At the EAM (force field) level, orthorhombic PtPdCo₂Ni₂ (Imm2) shows a GH of 74.21 GPa, a polycrystalline Young's modulus (Hill) of 198.5 GPa, a largest normal-mode wavenumber at the simulation cell's Brillouin-zone center of 452.7 1/cm, a νH of 0.337, a longitudinal wave speed cL in a polycrystal of 4.989 km s⁻¹ and a S-wave velocity of the polycrystalline material of 2.471 km s⁻¹.
According to r2SCAN, monoclinic Ge₅SSe₂Te₂ (Cm) has a unit-cell edge length a of 7.677 angstrom, a b lattice parameter of 4.014 angstrom, a unit-cell edge length c of 16.35 angstrom, a theoretical density of 5.352 g cm⁻³, a mean NN distance of 2.625 angstrom and an angle β between the conventional lattice vectors a and c of 95.22 degrees.
In experiments on Cu2ZnSnS4 (I-4), the formation enthalpy is -467.6 kJ/mol. According to mBEEF, tetragonal Cu₂ZnSnS₄ (P-42m) (remark: doubtful: it includes the strain energy of another functional's geometry) has a ΔHf of -0.50 eV per atom.
According to PBEsol, HfVSi2O7 (C2) (at 1.5 GPa) has a net magnetic moment μ of 0.27 Bohr magnetons per atom.
According to HSE06, trigonal YHf₂N₃ (P-3m1) (+2% uniaxial strain along [0001]) has a calculated band gap Eg of 0.00 eV.
At the r2SCAN-L level, PtIr2Cu3 (P-6m2) shows a density of states within about 0.2 eV of the Fermi energy of 1.115 states/eV per atom.
At the r2SCAN level, V3Te (Pm-3m) shows a theoretical density of 7.781 g cm⁻³, a mean NN distance of 2.766 angstrom, a unit-cell edge length a of 3.912 angstrom and an avg. NN distance at the V site (12 neighbors) of 2.766 angstrom.
According to r2SCAN, orthorhombic HfV₂S₄ (Imma) has a largest local spin magnetic moment μ_spin of 2.338 μ_B.